Computed values

lanthanum nickel germanide (La₂Ni₂Ge) in Immm by r2SCAN -> magnetic moment 0.0 Bohr magnetons per atom
ordered Cd₀.₇₅Zn₀.₂₅S in P-43m by QSGW with the vertex -> bandgap Eg (QSGW + vertex) 2.84 eV, minimum vertical gap Eg,dir at the vertex-corrected QSGW level 2.84 eV
zinc-blende cadmium telluride by rev-vdW-DF2 -> average volume per atom 35 Å³ per atom [measured: volume = 34.01 Å³/atom (diffraction)]
Ca₂Au₉Zn₃ intermetallic in C222 by r2SCAN -> formation enthalpy -0.5 eV atom⁻¹
GdAu₂ intermetallic in I4/mmm by the Hubbard-I limit (on PBEsol, with multiplets scaled to measurement) -> f-ion valence in the Hubbard-I approximation 3, valence-band-to-f charge-transfer energy in the Hubbard-I approximation 4.7 eV
strontium nickel germanide (SrNi₂Ge) in P6₃/mmc by r2SCAN+rVV10 -> formation enthalpy -0.4 eV atom⁻¹
SrEu₂Zn intermetallic in P4/mmm by r2SCAN+rVV10 -> ρ 5.25 g cm⁻³, energy relative to competing phases 30 meV/atom, energy of cohesion 2.23 eV atom⁻¹, DOS(EF) 0.76 per eV per atom
KNa₂ intermetallic in Fd-3m by RPBE -> energy of adsorption of CO (GGA-RPBE) -0.15 eV, energy of adsorption of COOH (GGA-RPBE) -0.99 eV, DFT-RPBE adsorption energy of CO relative to that of COOH 0.83 eV
n = 3 Ruddlesden–Popper O₁₀Sr₄Ti₃, Li interstitial defect (Liᵢ) by r2SCAN (remark: may include the filling of a band) -> E_bind (single Li interstitial) -0.63 eV, voltage for inserting one lithium atom -0.63 V
NS₃Tb₃ in Pnma, start: r²SCAN by GW (G₀W₀@r2SCAN) (remark: 4f levels left out) -> calculated E_gap 2.7 eV
Ni2SnP in Pnma by r2SCAN -> magnetic moment 0.0 Bohr magnetons per atom
hafnium indium nitride (Hf₃InN) in Cmcm by r2SCAN -> ρ 12.47 g cm⁻³, energy relative to competing phases -32 meV/atom, energy of cohesion 6.22 eV atom⁻¹, DOS(EF) 0.41 per eV per atom
Cu₂Se₂SiTe₂Zn in C2 by r2SCAN+rVV10 (remark: no self-trapped carrier was found) -> stabilisation energy of the self-trapped hole relative to the delocalised hole 0.00 eV
Cd₄Mg₇PbS₁₆Zn₄ in I-4 by r2SCANh -> formation enthalpy -1.2 eV atom⁻¹
strontium zinc oxide (SrZn₂O₃) in Immm by an optimally tuned hybrid with spin-orbit coupling -> calculated E_gap 3.7 eV
bismuth indium telluride (BiIn₄Te₃) in I4/mmm, (100) slab by r2SCAN+rVV10 -> surface energy per unit area 0.4 J m⁻²
manganese iron silicide (MnFeSi₂) in P2₁, (100) slab by RPBE -> non-dissociative N₂ adsorption energy with the RPBE functional -0.60 eV
Pd5Al2Si in Pbam, interstitial Co by r2SCAN -> lattice volume expansion due to a single cobalt interstitial 28.1 Å3, net cell magnetic moment change ΔM for one added Co atom 1.65 Bohr magnetons
Ti32C16PN16 in Cm, no spin by r2SCAN -> formation enthalpy -1.4 eV atom⁻¹
pyrochlore Hg₂O₇Ru₂ by HSE06 -> calculated smallest valence-to-conduction band separation at the same k-point 1.22 eV
Ag₂BGaS₄ in I-4 by r2SCAN -> calculated E_gap 2.1 eV
Zr₂ZnGa₂ intermetallic in P4/mbm, (111) slab by r2SCAN -> surface energy per unit area 1.8 J m⁻²
Fe₃Ir₄ intermetallic in I4/mmm, (107) slab by r2SCAN -> DFT-r2SCAN adsorption energy of atomic oxygen -0.968 eV
calcium zinc titanium oxide (CaZn₁₁Ti₂₄O₆₀) in Imm2 by r2SCAN -> magnetic moment 0.0 Bohr magnetons per atom